Computed values

According to DFT-PBEsol, WAs₂ (space group C2/m) has a lowest optical phonon at the zone centre (negative if imaginary) of 118.1 cm⁻¹. According to AM05, ZrPd₂Ag (space group I4/mmm) has a volume of 16 Å³/atom. According to PET-MAD-S 1.6 (machine-learned potential), CuTlTe₂ (space group I4̄2d) (ε_biax = -1.5% in the (001) plane) (remark: without LO-TO splitting) has a highest zone-center phonon frequency of 183 cm-1. At the TPSS level, ordered Sn₀.₁₂₅Ge₀.₆₂₅Si₀.₂₅ (space group Cmm2) shows a volume of 24 Å³/atom. According to r2SCAN+rVV10, PdAu₂AgIn (space group P3m1) has a volume of 19 Å³/atom. According to DFT (LDA), KNa₂Au₃BiSb (space group R3m) has a shear modulus (Hill average) of 17.46 GPa, a Young's modulus (Hill average) of 44.96 GPa, an elastic constant C11 of 62.62 GPa, an elastic constant C12 of 33.19 GPa, an elastic constant C13 of 20.92 GPa and an elastic constant C33 of 48.57 GPa. According to DFT-r2SCAN, ordered Sn₀.₅Ge₀.₅O₂ (space group I4̄m2) (ε_biax = -2.4% in the (001) plane) has a strain normal to the (001) plane of 2.887 %. At the DFT-HSE06 level, CsIS₂O (space group Cm) shows a volume of 32 Å³/atom. At the BLYP level, Al₃BP₃Sb (space group P3m1) shows a density of states within about 0.2 eV of the Fermi level of 0.094 states/eV per atom. At the DFT-PBEsol level, half-Heusler TiCoSb (space group F4̄3m) (remark: without LO-TO splitting) shows a highest zone-center phonon frequency of 264 cm-1. As measured, it has a highest zone-centre phonon of 264 cm⁻¹ (half-Heusler, 300 K, Raman spectroscopy). According to DFT-r2SCAN, SrLa₂Hg₃ (space group P4/mmm) ([100], [001] shear strain component = +4.5%) (remark: without LO-TO splitting) has a highest zone-center phonon frequency of 108 cm-1. At the DFT-r2SCAN level, Sc₃InYN₅ (space group R3m) shows a formation energy of -1.7 eV/atom. According to DFT-HSE06, fluorite CdF2 (space group Fm-3m) (-1.5% uniaxial strain along [111]) has a calculated smallest direct gap of 5.687 eV. As measured, unstrained CdF2 (Fm-3m) has a smallest direct gap of 8.7 eV. At the HSE12+SOC level, Cu2CdSnS2Se2 (space group Fmm2) (on the lattice of Cu2CdGeS2Se2) shows a calculated band gap of 1.3 eV. At the DFT-HSE06 level, Co2IrAl3 (space group P4/mmm) shows a bulk modulus of 181 GPa. According to HSE06+BSE, BaAl₂O₄ (space group Ama2) has a refractive index at 589 nm with excitons of 1.794. Experiment gives BaAl2O4 (P63) a refractive index of 1.683 (at 589 nm). According to DFT-r2SCAN, SrAg₂Sn₂ (space group I4/mmm) has a density of states within about 0.2 eV of the Fermi level of 0.324 states/eV per atom, a Drude plasma energy (mean over directions) of 5.435 eV, a Drude plasma energy (in the basal plane) of 4.831 eV, a Drude plasma energy (along c) of 6.476 eV, a resistivity times mean free path, ρλ (mean over directions) of 16.37 10⁻¹⁶ Ω m² and a resistivity times mean free path, ρλ (in the basal plane) of 19.94 10⁻¹⁶ Ω m². At the DFT-HSE06 level, Gd3ScO (space group Pm-3m) (at 4.5 GPa) (remark: not the ground state; without LO-TO splitting) shows a highest zone-center phonon frequency of 298 cm-1. According to r2SCAN+SOC, Ba₂SrAu (space group P4/mmm) has a formation energy of -0.4 eV/atom. According to DFT-r2SCAN, VTaCN (space group P31m) has a density of states within about 0.4 eV of the Fermi level of 0.418 states/eV per atom. According to r2SCAN+SOC, ordered Hf₀.₅Zr₀.₅Ni₂B₂ (space group Cmmm) ([001], [010] shear strain component = +3.6%) has a calculated band gap of 0.0 eV. According to SOGGA, ordered Ga₀.₇₅Al₀.₂₅Sb (space group Amm2) (+2.4% uniaxial deformation along [001], cell otherwise fixed) (remark: without LO-TO splitting) has a highest zone-center phonon frequency of 316 cm-1. According to HISS, Hf2ZrIn (space group P4/mmm) has a bulk modulus of 102 GPa. According to DFT-PBEsol, Ta₂O₅ (space group C2/m) (at 6 GPa) has a lowest optical phonon at the zone centre (negative if imaginary) of -121.1 cm⁻¹, a mean electronic relative permittivity of 5.423 and a long-wavelength refractive index (mean over directions) of 2.329. In experiments on Ta2O5 (phase not stated) at ambient pressure, the electronic permittivity is 4.84 (from refractive index squared) and the refractive index is 2.24 (single crystal, at 514.5 nm). At the DFT-r2SCAN level, CaMg₂PAs (space group Cm) shows a volume of 22 Å³/atom. At the r2SCAN+SOC level, RbK₂WS₄ (space group I4̄2m) shows a volume of 30 Å³/atom. At the DFT-PBEsol level, LiAgCu (space group P3m1) shows an elastic Debye temperature of 285.0 K. At the DFT-r2SCAN level, MgRhZnGa (space group F-43m) shows a density of states within about 0.2 eV of the Fermi level of 0.359 states/eV per atom, a mean Fermi velocity of 8.630 10⁵ m/s, a Drude plasma energy (mean over directions) of 6.958 eV and a resistivity times mean free path, ρλ (mean over directions) of 8.846 10⁻¹⁶ Ω m². According to DFT-PBEsol, AuCrO₂ (space group P6₃/mmc) (remark: not the ground state) has a formation energy of -1.3 eV/atom. According to CAM-B3LYP, ZnSnP2 (space group P-4m2) (+1.6% biaxial strain in the (001) plane, other dimensions held) has a calculated smallest direct gap of 3.579 eV. As measured, unstrained ZnSnP2 (chalcopyrite, I-42d) has a band gap of 1.45 eV. According to DFT (LDA), SrPdP (space group I4₁md) has a lowest optical phonon at the zone centre (negative if imaginary) of 106.0 cm⁻¹. At the DFT-r2SCAN level, La₂Zn₃ (space group P3̄m1) (remark: doubtful) shows a Drude plasma energy (along c) of 4.019 eV.